DFT results

| Crystal | Symmetry | Method | Result | expt. |
|---|---|---|---|---|
| TaCs2Br5Cl | I4mm, tetragonal | HSE | computed VBM–CBM gap 1.34 eV | - |
| CuLa2LiO2Te2 | P-4m2, tetragonal | HSE | computed VBM–CBM gap 2.68 eV | - |
| Zn4RuZr | F-43m, cubic | r²SCAN | enthalpy of formation -0.39 eV per atom | - |
| Fe4OF6 | P42/nmc, tetragonal | HSE | computed minimum direct band gap 3.11 eV | - |
| Zn5Au4Y2 | Fmmm, orthorhombic | r²SCAN | unscreened Drude ħω_p 2.82 eV; smallest eigenvalue of the unscreened plasma frequency tensor 2.33 eV; first (lowest) plasmon energy 11.34 eV; −ε_1/ε_2 at 633 nm 0.52; total solar absorptance of an opaque surface 37 %; visible light transmittance of a 10 nm film 26 % | - |
| MnBaP2Se8 | P-3, trigonal | r2SCAN+rVV10 | zz component of the Ba electric-field-gradient tensor in its principal axis system 0.30 ×10²¹ V/m²; asymmetry parameter η of the Ba EFG tensor 0.00; absolute value of eQV_zz/h at the barium nucleus 1.70 MHz; Ba NQR frequency ν_NQR (highest line) 0.851 MHz; zz component of the Mn electric-field-gradient tensor in its principal axis system -0.68 ×10²¹ V/m²; asymmetry parameter η of the Mn EFG tensor 0.00 | - |
| BaCuFeF7 | Cc | r2SCAN+U | ⟨q_Bader⟩(Ba) 1.78 e; ⟨q_Bader⟩(Cu) 1.44 e; ⟨q_Bader⟩(Fe) 2.14 e; ⟨q_Bader⟩(F) -0.76 e | - |
| VBaRbSe4 | P21/m, monoclinic | r2SCAN+rVV10 | energy spacing of the two uppermost valence bands 0.09 eV | - |
| C9H5ClN2O2 | P-1, triclinic | r2SCAN+rVV10 | volume per atom 10.2 Å^3/atom | volume = 10.95 Å³/atom (293 K, diffraction) |
| InPd6Ge | P4/mmm, tetragonal | r²SCAN | absorptive part of the interband relative permittivity at 0.5 eV 36; absorptive part of the interband relative permittivity at 0.75 eV 38; absorptive part of the interband relative permittivity at 1 eV 28; absorptive part of the interband relative permittivity at 1.25 eV 35; absorptive part of the interband relative permittivity at 1.5 eV 42; absorptive part of the interband relative permittivity at 2 eV 37 | - |
| In3Te4 | C2/m | r2SCAN+rVV10 | volume per atom 31.5 Å^3/atom | - |
| SrSO4 | Cmcm, orthorhombic | r²SCAN | effective mass of holes in the a direction 2.9 m_0; hole mass along the b-axis 5.1 m_0; hole effective mass along the c axis 15 m_0 | - |
| Co3Cu6Y3Ba6O22 | P2/m, monoclinic | r2SCAN+U | μ_0M_s 0.19 T; spin polarisation P(E_F) 26 % | - |
| CrWTa2 | Fm-3m, cubic | r²SCAN | volume per atom 16.0 Å^3/atom | - |
| Ga2Pd2Sc | Pmmn, orthorhombic | r²SCAN | nearest-neighbour Pd–Ga distance 2.48 Å; nearest-neighbour Sc–Pd distance 2.99 Å | - |
| Zn3Ag2Cu | C2/m, monoclinic | r²SCAN | zz component of the Cu electric-field-gradient tensor in its principal axis system 0.67 ×10²¹ V/m²; asymmetry parameter η of the Cu EFG tensor 0.04; absolute value of eQV_zz/h at the copper nucleus 3.54 MHz; Cu NQR frequency ν_NQR (highest line) 1.77 MHz | - |